| Compound | Space group | System | Functional | Remark | Result | expt. |
|---|---|---|---|---|---|---|
| PbHgSSe | R3m, No. 160 | - | GGA-PBE | - | C44 -15.71 GPa | - |
| Nb₃V₃Ru₂ | R3m, No. 160 | - | PET-OMat-S (machine-learned potential) | - | C44 92.14 GPa; Hill-averaged Poisson ratio 0.346; longitudinal sound velocity v_l (polycrystalline) 5.960 km s⁻¹; polycrystalline shear wave velocity 2.893 km s⁻¹; Debye characteristic temperature from elastic data 389.9 K | - |
| CdCu₂O₃ | P3m1, No. 156 | - | PET-OMat-S (machine-learned potential) | - | C44 8.49 GPa; Hill-averaged Poisson ratio 0.435; longitudinal sound velocity v_l (polycrystalline) 4.647 km s⁻¹; polycrystalline shear wave velocity 1.575 km s⁻¹; Debye characteristic temperature from elastic data 225.6 K | - |
| MgCdAsCl | P3m1, No. 156 | - | PET-OMat-S (machine-learned potential) | - | C44 11.72 GPa; Hill-averaged Poisson ratio 0.347; longitudinal sound velocity v_l (polycrystalline) 3.487 km s⁻¹; polycrystalline shear wave velocity 1.687 km s⁻¹; Debye characteristic temperature from elastic data 183.2 K | - |
| CuFePt₃Ni₃ | P4̄m2, No. 115 | - | PET-OMat-S (machine-learned potential) | - | C44 97.26 GPa; Hill-averaged Poisson ratio 0.322; longitudinal sound velocity v_l (polycrystalline) 4.528 km s⁻¹; polycrystalline shear wave velocity 2.323 km s⁻¹; Debye characteristic temperature from elastic data 329.8 K | - |
| Sr₂HfNbO₆ | P4/mmm, No. 123 | - | SevenNet-0 (machine-learned potential) | - | C44 54.37 GPa | - |
| CdMg₂SeTe₂ | P3m1, No. 156 | - | PET-MAD-S 1.6 (machine-learned potential) | - | C44 12.94 GPa; Hill-averaged Poisson ratio 0.338; longitudinal sound velocity v_l (polycrystalline) 3.717 km s⁻¹; polycrystalline shear wave velocity 1.840 km s⁻¹; Debye characteristic temperature from elastic data 194.4 K | - |
| Lu₆ZnPbC₂ | P4/mmm, No. 123 | - | PET-MAD-S 1.6 (machine-learned potential) | - | C44 60.58 GPa | - |
| graphite (C) | P63/mmc | - | optB88-vdW | - | C44 8.12 GPa; Hill-averaged Poisson ratio 0.211 | C44 4.5 GPa (graphite, single crystal, 293 K), Poisson's ratio 0.31 (graphite, polycrystal, 298 K, isotropic graphite, extrapolated to zero porosity) |
| ordered Ge₀.₂₅Si₀.₇₅ | P3m1, No. 156 | - | GFN1-xTB (tight binding) | - | C44 31.94 GPa; Hill-averaged Poisson ratio 0.283; estimated Vickers hardness (empirical correlation) 6.202 GPa; longitudinal sound velocity v_l (polycrystalline) 6.854 km s⁻¹; polycrystalline shear wave velocity 3.772 km s⁻¹; Debye characteristic temperature from elastic data 442.9 K | - |
| CuSbN2 | I-42d | - | PET-MAD-S 1.6 (machine-learned potential) | - | C44 59.97 GPa; Hill-averaged Poisson ratio 0.355; longitudinal sound velocity v_l (polycrystalline) 5.389 km s⁻¹; polycrystalline shear wave velocity 2.554 km s⁻¹; Debye characteristic temperature from elastic data 361.8 K | - |
| ordered ScGa₀.₅Al₀.₅O₃ | P6̄m2, No. 187 | - | SevenNet-0 (machine-learned potential) | - | C44 110.7 GPa | - |
| B2 CoAl | Pm-3m | on the lattice of CoFe | GGA-PBEsol | - | C44 165.3 GPa; largest local spin magnetic moment μ_spin 0.000 Bohr magnetons; Hill-averaged Poisson ratio 0.242; longitudinal sound velocity v_l (polycrystalline) 7.824 km s⁻¹; polycrystalline shear wave velocity 4.567 km s⁻¹; Debye characteristic temperature from elastic data 679.2 K | unstrained CoAl (Pm-3m): Debye temperature 630 K (calorimetric, adiabatic low-temperature calorimetry) |
| Ca₂LaGeP | P4mm, No. 99 | - | SevenNet-0 (machine-learned potential) | doubtful: it relaxed to a cell whose proportions differ from the given one's by over 8% | C44 2.17 GPa; Hill-averaged Poisson ratio 0.390 | - |
| ScY₂N₃ | P3̄m1, No. 164 | same cell size and shape as GdY₂N₃ | MACE-MPA-0 (machine-learned potential) | - | C44 89.83 GPa; Hill-averaged Poisson ratio 0.158; longitudinal sound velocity v_l (polycrystalline) 6.981 km s⁻¹; polycrystalline shear wave velocity 4.449 km s⁻¹; Debye characteristic temperature from elastic data 589.3 K | - |
| ScLaBiRuO₆ | R3, No. 146 | - | CHGNet 0.3.0 (machine-learned potential) | - | C44 34.35 GPa; Hill-averaged Poisson ratio 0.384; longitudinal sound velocity v_l (polycrystalline) 4.515 km s⁻¹; polycrystalline shear wave velocity 1.960 km s⁻¹; Debye characteristic temperature from elastic data 278.2 K | - |
| rock-salt HfN | Fm-3m | - | vdW-DF-cx | - | C44 118.1 GPa; Hill-averaged Poisson ratio 0.262; longitudinal sound velocity v_l (polycrystalline) 5.974 km s⁻¹; polycrystalline shear wave velocity 3.394 km s⁻¹; Debye characteristic temperature from elastic data 496.8 K | C44 150 GPa (295 K, neutron scattering), Poisson's ratio 0.25 (cubic), Debye temperature 421 K (calorimetric) |
| ordered AlAs₀.₅Sb₀.₅ | R3m, No. 160 | - | PET-OMAD-S (machine-learned potential) | - | C44 28.31 GPa | - |
| LiDy₄MnCd₂ | R3̄m, No. 166 | - | SevenNet-l3i5 (machine-learned potential) | - | C44 12.34 GPa | - |
| TaMn₆Al₃As₃ | P6̄m2, No. 187 | - | PET-OMat-S (machine-learned potential) | - | C44 78.36 GPa; Hill-averaged Poisson ratio 0.207; longitudinal sound velocity v_l (polycrystalline) 5.800 km s⁻¹; polycrystalline shear wave velocity 3.524 km s⁻¹; Debye characteristic temperature from elastic data 480.9 K | - |
| Ga₃Al₃As₅Sb | P3m1, No. 156 | - | GFN1-xTB (tight binding) | - | C44 22.51 GPa; Hill-averaged Poisson ratio 0.330; estimated Vickers hardness (empirical correlation) 3.519 GPa; longitudinal sound velocity v_l (polycrystalline) 4.465 km s⁻¹; polycrystalline shear wave velocity 2.250 km s⁻¹; Debye characteristic temperature from elastic data 261.7 K | - |
| Hf3S5Se | P3m1 | - | PET-OMAD-S+D3(BJ) (machine-learned potential) | - | C44 20.48 GPa; Hill-averaged Poisson ratio 0.216 | - |
| Nb₅CN₄ | R3̄m, No. 166 | - | PET-OMAD-S (machine-learned potential) | - | C44 186.3 GPa; Hill-averaged Poisson ratio 0.295; longitudinal sound velocity v_l (polycrystalline) 7.611 km s⁻¹; polycrystalline shear wave velocity 4.104 km s⁻¹; Debye characteristic temperature from elastic data 620.2 K | - |
| Al₂NP | P4/mmm, No. 123 | - | PET-MAD-S 1.6 (machine-learned potential) | - | C44 121.1 GPa | - |